Computed values

Calculations on trigonal AlInSb$_{2}$ (P3m1, #156) with TPSS (remark: doubtful: it includes the strain energy of another functional's geometry) yield a formation energy of -0.08 eV per atom.

Calculations on α-elemental tin (Fd$\bar{3}$m, #227) with PET-OMAD-S (machine-learned potential) yield a V/N of 34.8 Å^3/atom. As measured, Sn (Fd-3m) has a volume of 34.19 Å³/atom (diffraction).

Calculations on tetragonal AlNbO$_{4}$ (aluminum orthoniobate) (P$\bar{4}$m2, #115) with r2SCAN meta-GGA (remark: doubtful: it includes the strain energy of another functional's geometry) yield a formation energy of -2.82 eV per atom.

Calculations on elemental bismuth-I with DFT (PBE) yield a free-carrier plasma energy averaged over all directions of 2.198 eV, a basal-plane Drude plasma energy ħω_p of 2.356 eV and an in-plane ρλ product of 76.97 10⁻¹⁶ Ω m².

With EAM (force field), we obtain for tetragonal CuNiCo$_{2}$ (I4/mmm, #139) a bulk modulus B$_{0}$ of 168 GPa.

With DFT (PBE), we obtain for an isolated sheet of Pt$_{2}$SSe$_{3}$ (under an in-plane biaxial strain of +1.2%) a total energy per atom referenced to zero strain of 3.305 meV per atom and an average in-plane stress (tensile positive) of 1.110 N/m.

Calculations on Ga4Te2SeS (Cm) with PBE+D3(BJ) yield a Ga-site bond length averaged over the 4 nearest neighbours of 2.522 Å.

With MACE-MPA-0 (machine-learned potential), we obtain for MgSc2HfO6 (P-3m1) (remark: doubtful: it relaxed to a cell whose proportions differ from the given one's by over 8%) a lowest zone-center optical phonon frequency (negative if imaginary) of 43.08 cm^-1.

With PBE+D3(BJ), we obtain for orthorhombic Zn$_{6}$MgO$_{7}$ (Imm2, #44) (remark: without LO-TO splitting) a highest-frequency Γ mode without LO–TO splitting of 598 cm^-1.

Calculations on tetragonal Sn$_{5}$SeTe$_{4}$ (I4/mmm, #139) with r2SCAN meta-GGA yield a density ρ of 6.268 g/cm³, an avg. NN distance r$_{NN}$ of 3.106 Å, a length of lattice vector a of 4.463 Å, a length of lattice vector c of 31.47 Å and a Sn-site bond length averaged over the 6 nearest neighbours of 3.154 Å.

Calculations on monoclinic zirconium oxide (P2$_{1}$/c, #14) ((001) biaxial strain, ε = -1.5%) with rigid-ion Morse (force field) yield a V/N of 11.7 Å^3/atom. In experiments on unstrained ZrO2 (P21/c), the volume is 11.73 Å³/atom (298 K, diffraction).

With PBE+D3(BJ), we obtain for SbSI (Pnma) (+1% biaxial strain in the (001) plane) an electron effective mass of 0.33 m0.

With rigid-ion Morse (force field), we obtain for orthorhombic SrTiO$_{3}$ (strontium titanium oxide) (Imma, #74) (-1.5% [100] uniaxial strain) (remark: doubtful) a V/N of 12.0 Å^3/atom. Measurements on unstrained SrTiO3 (Pm-3m) find a volume of 11.91 Å³/atom (diffraction).

With r2SCAN meta-GGA, we obtain for tetragonal NbScCa$_{2}$O$_{6}$ (P4/mmm, #123) a theoretical E$_{g}$ (direct) of 1.767 eV.

Calculations on Ga4N3P (P3m1) with PBE+D3(BJ) (remark: doubtful: the cell may not be fully relaxed) yield a density ρ of 4.092 g/cm³ and a length of lattice vector c of 32.01 Å.

With vdW-DF-cx, we obtain for WTiMo2Te8 (Pmm2) (remark: doubtful: it includes the strain energy of another functional's geometry) a formation energy of -0.25 eV per atom.